First-principles data

When Mn₂MgF₆ (manganese magnesium fluoride) in P-3m1, trigonal is calculated with SevenNet-0 (machine-learned potential) (remark: not the ground state), the G_Hill is 21.17 GPa, the VRH Young's modulus is 59.16 GPa, the stiffness matrix element C11 is 123.5 GPa, the stiffness matrix element C12 is 73.89 GPa, the stiffness matrix element C13 is 87.54 GPa and the stiffness matrix element C33 is 116.9 GPa.

We ran DFT-PBE on VMo₂TaC₄ (vanadium molybdenum tantalum carbide) in R3m, rhombohedral (-4.5% biaxial strain in the (10-10) plane) and found that its density of states within about 0.2 eV of the Fermi energy is 0.488 states/eV per atom, its strain energy E_s is 83.68 meV atom⁻¹ and its average in-plane normal stress (+ tensile, − compressive) is -29.19 GPa.

When intermetallic PtTl₄ in Im-3m, cubic (at 1 GPa) is calculated with DFT (r2SCAN), the mean atomic volume is 28.5 Å^3/atom.

We ran DFT-PBE on intermetallic Ba₂Ca₃Fe₃Al₆ in R3m, rhombohedral and found that its maximum local spin moment is 2.010 μB.

When NbMo3S8 in P-6m2 is calculated with r2SCAN+rVV10, the density of states within about 0.4 eV of the Fermi energy is 0.182 states/eV per atom.

We ran DFT-PBE on ordered Sn₀.₂₅Ge₀.₇₅S in Pm, monoclinic and found that its directionally averaged hole effective mass (harmonic mean) is 0.447 mₑ.

We ran MEAM (force field) on Co3Cu in P-3m1 (+0.75% biaxial strain in the (11-20) plane) and found that its strain energy E_s is 1.239 meV atom⁻¹ and its average in-plane normal stress (+ tensile, − compressive) is 2.329 GPa.

When ZnSiN₂ in P3m1, trigonal (+1% biaxial strain in the (11-20) plane) is calculated with DFT-PBE, the a is 3.091 Å, the cell length c is 5.324 Å, the D_calc is 4.616 g/cc, the nearest-neighbor distance averaged over all atoms is 1.795 Å, the shortest Zn–X distance (X in the first shell) is 1.962 Å and the longest center-to-vertex distance in the Zn coordination polyhedron is 2.157 Å.

When ZrCoBi in F-43m (-1% uniaxial strain along [001]) is calculated with DFT-PBE, the mean atomic volume is 20.3 Å^3/atom.

When AgAlAs₂P₂ in C2, monoclinic is calculated with DFT (r2SCAN), the CBM effective mass is 0.25 mₑ.

We ran revPBE+D3(BJ) on cinnabar (HgS) in P3221 (-3% biaxial strain in the (0001) plane) and found that its mean atomic volume is 22.1 Å^3/atom. When unstrained HgS (P3221) is measured, the volume is 23.55 Å³/atom (diffraction).

When Y₂Ge₂O₅ in P-3m1, trigonal is calculated with HSE06@PBE, the calculated E_g (direct) is 1.842 eV.